Calculated properties

When TiPdCu2 (No. 59) (constrained to the TiPdAu2 lattice) is calculated with r²SCAN, the density of states within about 0.2 eV of the Fermi level is 0.671 states/eV per atom.
We ran PBEsol on Y2ZnGeO6 (No. 148) and found that its lowest optical phonon at the zone centre (negative if imaginary) is 97.41 cm⁻¹, its mean electronic relative permittivity is 4.663, its long-wavelength refractive index (mean over directions) is 2.159 and its birefringence (extraordinary less ordinary index) is -0.076.
When LiGaTe2 (P-4m2) is calculated with r²SCAN, the calculated band gap is 1.05 eV. Experiment gives LiGaTe2 (chalcopyrite, I-42d) a band gap of 2.31 eV.
We ran PBEsol+DMFT on β-Nb2N and found that its largest lasting moment of a d shell in the paramagnet is 0.000 μB, its largest instantaneous moment of a d shell is 1.674 μB and its mass enhancement of the quasiparticles is 1.093.
When Ti2Zn (No. 189) is calculated with optPBE-vdW, the volume is 16.4 Å³/atom.
We ran DD-PBE0 on BaSr3O4 (P63/mmc) and found that its calculated band gap is 4.46 eV.
When Pd2AgSn2 (P3m1) is calculated with SCAN+rVV10, the density of states within about 0.2 eV of the Fermi level is 0.294 states/eV per atom.
We ran HSE06 on Ge3Si5 (No. 160) (uniaxially strained by +0.8% along [0001]) (remark: without LO-TO splitting) and found that its highest zone-center phonon frequency is 501 cm-1.
We ran r2SCAN+D4 on α-B ((0001) biaxial strain, ε_∥ = +2.4%, ε_⊥ = 0) and found that its static dielectric constant is 9.2. When unstrained B (β-B, R-3m) is measured, the static permittivity is 13 (at 0.5 MHz).
When Sr2Mn4PbGe3 (No. 38) is calculated with SOGGA, the volume is 19.1 Å³/atom.
We ran PET-MAD-S 1.6 (machine-learned potential) on V2W3N5 (No. 187) and found that its shear modulus (Hill average) is 165.8 GPa, its Young's modulus (Hill average) is 423.1 GPa, its elastic constant C11 is 543.3 GPa, its elastic constant C12 is 200.9 GPa, its elastic constant C13 is 168.3 GPa and its elastic constant C33 is 674.0 GPa.
When C15 NdIr2 is calculated with AM05+U, the volume is 18.2 Å³/atom. In the lab, it shows a volume of 18.33 Å³/atom (diffraction).
We ran PBEsol on AgP2 (No. 14) ((100)-plane biaxial strain: +1%) and found that its energy relative to the unstrained cell is 1.558 meV/atom and its mean in-plane stress, positive in tension is 1.355 GPa.
We ran r2SCAN+D3(BJ) on BaCa2Ta2O8 (No. 160) (remark: doubtful: it includes the strain energy of another functional's geometry) and found that its energy of mixing from Ba3Ta2O8 and Ca3Ta2O8 in the R-3m structure is 65.54 meV/atom.
We ran PBEsol on Sr2PtAl (No. 38) and found that its bulk modulus is 38 GPa.
When Ba2AgSbO6 (No. 87) is calculated with r2SCAN+rVV10 (remark: doubtful: it includes the strain energy of another functional's geometry), the formation energy is -1.98 eV/atom.
When Sc3BiSeTe5 (No. 8) ((100)-plane biaxial strain: +2%) is calculated with M05-2X, the calculated band gap is 3.51 eV.
When Mn2CoSn (F-43m) is calculated with PBEsol (remark: doubtful; without LO-TO splitting), the highest zone-center phonon frequency is 245 cm-1.
When Pb6CdSe7 (No. 139) ((110)-plane biaxial strain: +0.5%) is calculated with r²SCAN, the volume is 29.0 Å³/atom.
When Nb5Pd (No. 65) ((010)-plane biaxial strain: +1%) is calculated with r²SCAN, the volume is 17.6 Å³/atom.
When Hg4SSeTe2 (No. 121) is calculated with r²SCAN, the volume is 31.5 Å³/atom.
When MgRh6Si4 (No. 187) is calculated with HSE06, the formation energy is -1.03 eV/atom.
We ran r2SCAN+SOC on YSn2N3 (No. 164) and found that its volume is 14.4 Å³/atom.
We ran r²SCAN on Ba4SnSiSe8 (No. 6) and found that its mean distance from the Se site to its first shell of neighbours is 2.393 Å.
We ran HSE06 on CsPO3 (Immm) and found that its calculated band gap is 6.49 eV.
When HfZrPt2S8 (C2/m) is calculated with r²SCAN (remark: doubtful: it includes the strain energy of another functional's geometry), the energy of mixing from HfPtS4 and ZrPtS4 in the P-3m1 structure is 0.237 meV/atom.
When BaLiSn (No. 194) is calculated with HSE06, the calculated band gap is 0.00 eV.
We ran optPBE-vdW on Mg3ZnNi2In3 (No. 189) and found that its formation energy is -0.08 eV/atom.
When rock-salt MgSe (Fm-3m) (+2.4% uniaxial strain along [001]) is calculated with r2SCAN+D3(BJ), the energy relative to the unstrained cell is 3.892 meV/atom and the uniaxial stress, positive in tension is 2.494 GPa.
When Pb3Sn2SeTe4 (No. 166) ((11-20) biaxial strain, ε_∥ = +1.6%, ε_⊥ = 0) is calculated with r²SCAN, the lowest optical phonon at the zone centre (negative if imaginary) is -46.09 cm⁻¹.
When 8H-SiC (uniaxially strained by +3% along [0001]) is calculated with GFN1-xTB (tight binding), the energy relative to the unstrained cell is 12.79 meV/atom and the uniaxial stress, positive in tension is 11.98 GPa.
We ran r²SCAN on Mg2V2O7 (No. 12) ((100) biaxial strain, ε_∥ = -1.5%, ε_⊥ = 0) and found that its energy relative to the unstrained cell is 4.702 meV/atom and its mean in-plane stress, positive in tension is -4.287 GPa.